Within HISS, ZrTe2 (C2/m, No. 12) is found to have a density of states within about 0.2 eV of the Fermi level of 0.233 states/eV per atom.
Within HSE06, arsenic at the titanium position (next to 10 Pd and 4 Ti) in Ti3Pd5 (P4/mmm, No. 123) (16.7% As) is found to have a density of states within about 0.4 eV of the Fermi level of 0.494 states/eV per atom.
Within r2SCAN, Sc5Co4Sn(110) (P4/mmm, No. 123) (8.7 Å film) is found to have a density of states within about 0.2 eV of the Fermi level of 0.537 states/eV per atom and a spin polarisation near the Fermi level of -16.96 %.
Within OFR2, InNbO4 (P2/c) is found to have a theoretical widest gap near the Fermi level of 3.297 eV and a theoretical gap between filled and empty levels of 3.297 eV.
TaMoN(11-20) (R3m, No. 160) (5.9 Å film) was studied in MACE-MPA-0 (machine-learned potential), where its surface energy equals 2.16 J/m².
Within WC, lithium at the copper position in KH3Cu2S2O10 (C2/m, No. 12) (1 in 4) (remark: doubtful: the moment doesn't fit the electron count, so bands are partly filled on this k-mesh) is found to have a theoretical widest gap near the Fermi level of 3.856 eV and a theoretical gap between filled and empty levels of 0.000 eV.
Cobalt at the manganese position in HfMnPd6 (P63/mmc, No. 194) (1 in 4) was studied in SOGGA, where its density of states within about 0.4 eV of the Fermi level equals 0.775 states/eV per atom, its spin polarisation near the Fermi level equals -1.56 %, its net spin moment of the cell equals 14.62 μB and its largest spin moment on one atom equals 3.808 μB.
CrTiZrN3 (I4mm, No. 107) was studied in PBEsol, where its lattice constant a equals 3.070 Å and its lattice constant c equals 12.83 Å.
Within PBEsol, a neutral interstitial oxygen atom in Y3Ir2Ga9 (C2/m, No. 12) (28-atom cell, from the pure elements) is found to have a formation energy of -2.22 eV.
LaNiAu2 (Cmcm, No. 63) was studied in PBEsol, where its bulk modulus equals 119 GPa.
Measurements on bulk RuAl2 (Fddd) find a band gap of 0.3 eV (polycrystal, 95% dense, Arrhenius fit of resistivity above 500 K). Within HSE06, TiSi2-type RuAl2(001) (4.4 Å film) is found to have a theoretical band gap of 0.00 eV.
Mg3MnN3 (Cmcm) was studied in BEEF-vdW, where its theoretical widest gap near the Fermi level equals 0.700 eV and its theoretical gap between filled and empty levels equals 0.700 eV.
A neutral interstitial nitrogen atom in Sr2PtPd3Si4 (C222, No. 21) (30-atom cell, from the pure elements) was studied in HSE06 (remark: doubtful: it includes the strain energy of another functional's geometry), where its formation energy equals 0.19 eV.
Within rSCAN, CuI2Br (P21/m, No. 11) (remark: doubtful: it includes the strain energy of another functional's geometry) is found to have a formation energy of -0.35 eV per atom.
Within LDA, lead at the lanthanum position (site 1 of 2) in C-type La2O3 (1 in 16) (remark: doubtful: it includes the strain energy of another functional's geometry) is found to have a substitution energy of 6.81 eV.
Mg2Cd2SeTe3 (Pm) was studied in LAK, where its hole mass (harmonic mean over directions) equals 0.448 m_e.
Zr3Co2Ag (P4/mmm) was studied in PBEsol+DMFT, where its largest lasting moment of a d shell in the paramagnet equals 0.463 μB, its largest instantaneous moment of a d shell equals 1.490 μB and its mass enhancement of the quasiparticles equals 1.389.
La3Pt2Ge4(010) (C2/m, No. 12) (6.5 Å film) was studied in HSE06, where its work function equals 3.79 eV.
Within HSE06, SrSeO3(100) (P21/m, No. 11) (8.4 Å film) is found to have an electron affinity of 0.76 eV.
Within PBEsol, the (11-20) surface of Hf4ZnInC2 (P-6m2) (4.9 Å film) is found to have a density of states within about 0.2 eV of the Fermi level of 0.837 states/eV per atom.
Within r2SCAN+D3(BJ), SnPt2O6 (C2/m, No. 12) is found to have a volume of 12.1 Å³ per atom.
ordered FeS0.5Se0.5 (P4mm, No. 99) was studied in HSE06+D3(BJ), where its theoretical band gap equals 0.00 eV.
A slab cut parallel to the (100) plane of Rb2NbO3F (about 10 Å thick, with Cs for the outermost Rb) was studied in HSEsol, where its theoretical smallest direct gap equals 2.463 eV.
MnN4H8Cl2 (C2/m) was studied in WC, where its largest spin moment on one atom equals 4.530 μB.